{"compound": "lithium fluoride", "space_group": "P42/mnm", "system": "compare: structure", "method": "RPBE against the same structure", "energy in RPBE above the lower structure in its try's report [meV per atom]": -33}
{"compound": "rock-salt InAs", "space_group": "Fm-3m", "method": "r2SCAN meta-GGA", "phonon-limited resistivity at 300 K [μΩ cm]": 35}
{"compound": "BaMg2Sb2", "space_group": "I4/mmm", "method": "HSE06 hybrid DFT", "calculated least direct gap [eV]": 1.20}
{"compound": "Na3Ir4As4", "space_group": "I-43m", "method": "r2SCAN meta-GGA", "phonon-limited resistivity at 300 K [μΩ cm]": 55}
{"compound": "GaAlS2", "space_group": "P3m1", "system": "temperature: 300, bands: hse06, carriers: holes, doping: 19", "method": "AMSET (r²SCAN's bands fitted to HSE06's, with spin-orbit coupling)", "mobility of holes at 300 K by AMSET [cm²/(V s)]": 63, "mobility of holes at 300 K by AMSET along the second-best axis [cm²/(V s)]": 12, "share of polar phonons in the pure crystal's scattering of holes at 300 K [%]": 64, "rate at which polar phonons scatter holes in the pure crystal at 300 K [per ps]": 31.2, "mobility with 10¹⁹ holes per cm³ at 300 K by AMSET [cm²/(V s)]": 32, "conductivity with 10¹⁹ holes per cm³ at 300 K by AMSET [S/cm]": 52}
{"compound": "NaHfSe2", "space_group": "P-3m1", "system": "wavelength: 633, thickness: 10", "method": "r²SCAN, from the optical spectrum", "plasma energy of the free electrons [eV]": 4.06}
{"compound": "LiY2RuI2", "space_group": "P-3m1", "method": "r²SCAN+rVV10", "ratio of the middle to the lowest plasma frequency": 7.2}
{"compound": "Sr2BeN2", "space_group": "I4/mmm", "system": "temperature: 300, bands: hse06, carriers: holes, doping: 19", "method": "AMSET without the carriers' screening of phonons (r²SCAN's bands fitted to HSE06's, with spin-orbit coupling)", "share of polar phonons in the pure crystal's scattering of holes at 300 K [%]": 94, "rate at which polar phonons scatter holes in the pure crystal at 300 K [per ps]": 96.1, "conductivity with 10¹⁹ holes per cm³ at 300 K by AMSET [S/cm]": 20, "Seebeck coefficient with 10¹⁹ holes per cm³ at 300 K by AMSET [μV/K]": 313}
{"compound": "MgPd2Ga", "space_group": "Fm-3m", "method": "r2SCAN meta-GGA", "energy of formation [eV/atom]": -0.7}
{"compound": "silicon sesquioxide", "space_group": "R-3c", "method": "r2SCAN meta-GGA", "density [g/cm³]": 2.27, "energy above competing phases [meV/atom]": 133, "cohesive energy [eV/atom]": 6.16}
{"compound": "LuBe5", "space_group": "P6/mmm", "system": "element: Lu", "method": "PBEsol, harmonic", "lowest optical phonon at Γ (negative if imaginary) by PBEsol [cm⁻¹]": 208, "highest phonon at Γ without the LO shift by PBEsol [cm⁻¹]": 654, "lowest phonon among the waves that double the cell (negative if imaginary) by PBEsol [cm⁻¹]": 70, "most imaginary phonon (negative, or 0 if there is none) by PBEsol [cm⁻¹]": 0, "top of the phonon spectrum by PBEsol [cm⁻¹]": 654, "mean phonon frequency by PBEsol [cm⁻¹]": 408}
{"compound": "lutetium oxysulfate", "space_group": "I-42m", "method": "HSE06 hybrid DFT", "calculated least direct gap [eV]": 7.17}
{"compound": "AgGaSiTe4", "space_group": "I-4", "method": "r²SCAN+rVV10", "density [g/cm³]": 5.62, "energy above competing phases [meV/atom]": -12, "cohesive energy [eV/atom]": 3.22}
{"compound": "ScCuBe2", "space_group": "Cmcm", "method": "r2SCAN meta-GGA", "volume [Å³/atom]": 13}
{"compound": "CuNbO3", "space_group": "C2/m", "method": "r²SCAN+rVV10", "volume [Å³/atom]": 13, "expt.": "volume 13.54 Å³/atom (diffraction)"}
{"compound": "TlPbSe2", "space_group": "Cmmm", "method": "DFT (PBEsol)", "logarithmic mean energy of the phonons that couple [meV]": 6.9, "London penetration depth without defects [nm]": 90, "coherence length without defects [nm]": 41, "spread of the superconducting gap over the Fermi surface [%]": 72}